Calculated properties

Calculations on Ga3AlN4 (space group P3m1) (+3% biaxial strain in the (0001) plane, other dimensions held) with PET-MAD-S 1.6 (machine-learned potential) (remark: without LO-TO splitting) yield a top zone-centre optical mode of 732 cm⁻¹.
With DFT-PBEsol, we obtain for InGaPAs (space group P3m1) (+1% biaxial strain in (11-20), no Poisson relaxation) (remark: without LO-TO splitting) a top zone-centre optical mode of 327 cm⁻¹.
With DFT-PBE, we obtain for In2PAs (space group P-4m2) (+1.5% biaxial strain parallel to (001)) (remark: without LO-TO splitting) a top zone-centre optical mode of 275 cm⁻¹.
With rev-vdW-DF2, we obtain for BAs (space group P63/mmc) (remark: without LO-TO splitting) a top zone-centre optical mode of 817 cm⁻¹. In the lab, BAs (zinc blende, F-43m) shows a highest zone-centre phonon of 698 cm⁻¹ (single crystal, 294 K, Raman spectroscopy).
Calculations on ScAsSe2Te (space group R3m) with PBE+D3(BJ) (remark: without LO-TO splitting) yield a top zone-centre optical mode of 266 cm⁻¹.
With PET-OMat-S (machine-learned potential), we obtain for Ag2NiSn (space group Fm-3m) (remark: without LO-TO splitting) a top zone-centre optical mode of 151 cm⁻¹.
Calculations on Ge7Si (space group Pmm2) (-1.5% biaxial strain parallel to (100)) with DFT-PBEsol (remark: without LO-TO splitting) yield a top zone-centre optical mode of 398 cm⁻¹.
With DFT-PBEsol, we obtain for Li3SbTe3S (space group R3m) (remark: without LO-TO splitting) a top zone-centre optical mode of 401 cm⁻¹.
With SevenNet-l3i5 (machine-learned potential), we obtain for Ni3Si (space group Pm-3m) (remark: without LO-TO splitting) a top zone-centre optical mode of 307 cm⁻¹.
Calculations on rock-salt ZrN (space group Fm-3m) (+0.8% biaxial strain in the (001) plane) with WC (remark: without LO-TO splitting) yield a top zone-centre optical mode of 497 cm⁻¹.
With DFT-PBEsol, we obtain for CsLiTaNbO6 (space group R3m) (remark: without LO-TO splitting) a top zone-centre optical mode of 866 cm⁻¹.
Calculations on Ca2PbP2 (space group P-4m2) with MACE-MPA-0 (machine-learned potential) (remark: without LO-TO splitting) yield a top zone-centre optical mode of 234 cm⁻¹.